Calculated properties

GeTe3 in P4/mmm by r2SCAN+SOC → calculated bandgap energy 0.00 eV
MgZnO2 in P-4m2, +1% biaxial strain in the (001) plane by hybrid DFT (HSE06) → calculated minimum direct energy gap 3.458 eV [measured: MgZnO2 (alloy, P63mc): band gap = 4.5 eV (film)]
magnesium germanium nitride in P6$_3$/mmc by SCAN → hole conductivity effective mass (directional harmonic mean) 1.086 m_e
SeSiZr$_3$ in Cmcm by DFT-PBEsol → density of electronic states g(E) within roughly 0.2 eV on either side of the Fermi level 0.584 states/eV per atom, Voigt–Reuss–Hill shear modulus 51.53 GPa, modulus of elasticity (Hill average) 136.0 GPa, Hill-averaged Poisson ratio 0.320, longitudinal wave velocity of the polycrystalline aggregate 5.566 km s⁻¹, polycrystalline transverse sound velocity 2.865 km s⁻¹
AlBiSbInO6 in R3, at 2 GPa by hybrid DFT (HSE06) → calculated minimum direct energy gap 4.335 eV
scandium(III) nitride in P4$_2$/mnm by optPBE-vdW → volume 15.1 A^3/atom [measured: ScN (Fm-3m): volume = 10.94 Å³/atom (diffraction)]
MoRhCu4 in F-43m by DFT-PBEsol → lowest optical phonon frequency at Γ (imaginary shown as negative) 93.88 cm⁻¹, electron-phonon coupling strength λ 0.816, electronic mean free path ℓ at room temperature 1.718 nm
Si$_3$Sn in R3m, +0.8% biaxial strain in the (0001) plane by DFT (r2SCAN) → lattice constant a 4.076 Å, c-axis length 19.84 Å, mass density 3.542 g/cm^3, mean nearest-neighbour distance 2.422 Å, d$_{min}$(Si–first shell) 2.345 Å, longest Si–X distance (X = first-shell neighbor) 2.604 Å